Computed values

IrGaO4 [I41md] by HISS -> volume per atom 10.0 Å3/atom
Rh6VTi5 [#71] by PET-OMAD-S (machine-learned potential) -> volume per atom 14.2 Å3/atom
Ni3Pt2 [#139] by PET-OMat-S (machine-learned potential) -> volume per atom 12.8 Å3/atom
NiMnBaP2 [#119] by r²SCAN -> volume per atom 18.1 Å3/atom
Sn2CrHf6 [#189] by OFR2 -> volume per atom 20.4 Å3/atom
Al2Ag2STe3 [#1] by GGA-PBEsol -> volume per atom 27.3 Å3/atom
niobium tetratelluride [#124] by BEEF-vdW -> volume per atom 30.7 Å3/atom [observed: volume = 28.88 Å³/atom (diffraction)]
La4ZrSc3Bi2Sb2 [C2] by HSEsol -> volume per atom 28.3 Å3/atom
AlMnCrTi [#216] by r²SCAN (remark: doubtful) -> volume per atom 13.8 Å3/atom
PdNi7 [R-3m] by MEAM (force field) -> volume per atom 11.6 Å3/atom
V2InAlO8 [#12] by MACE-MPA-0 (machine-learned potential) -> volume per atom 12.9 Å3/atom
AlY2LaO6 [#146] by GGA-PBEsol -> volume per atom 12.6 Å3/atom